PBE predicts that the (10-10) surface of wurtzite InSb (space group P63mc) (8.1 Å film) has a calculated minimum vertical band gap of 0.755 eV. Experiment gives bulk InSb (cubic, F-43m) a band gap of 0.18 eV (300 K).

HSEsol predicts that a nanosheet of orthorhombic PbSn3O4 (lead tin oxide) (space group No. 38) (thickness of 2 layers) has a calculated minimum vertical band gap of 2.390 eV.

PBEsol predicts that the (010) surface plane of orthorhombic Li2AgCl3 (lithium silver chloride) (space group No. 71) (film thickness 5.2 Å) has a calculated minimum vertical band gap of 3.189 eV.

PBE predicts that the (010) surface plane of orthorhombic Ta2O5 (tantalum oxide) (space group No. 65) (film thickness 6.5 Å) has a calculated minimum vertical band gap of 2.732 eV. Measurements on bulk Ta2O5 (Amm2) find a band gap of 4.0 eV (powder, diffuse reflectance).

PBEsol gives zinc-blende GaAs (space group No. 216) a calculated minimum vertical band gap of 0.378 eV. As measured, GaAs (F-43m) has a band gap of 1.42 eV (cubic, direct).

PBE0@PBE predicts that a nanosheet of monoclinic BiSbTe3 (space group No. 12) (thickness of 2 layers) has a calculated minimum vertical band gap of 1.212 eV.

PBE gives rhombohedral ordered Sc0.5Al0.5N (11-20) (space group No. 160) (film thickness 11.5 Å) a calculated minimum vertical band gap of 1.919 eV.

HSE06+D3(BJ) predicts that chalcopyrite GaCuSe2 (110) (film thickness 8.0 Å) has a calculated minimum vertical band gap of 1.987 eV. Measurements on bulk GaCuSe2 (chalcopyrite, I-42d) find a band gap of 1.7 eV.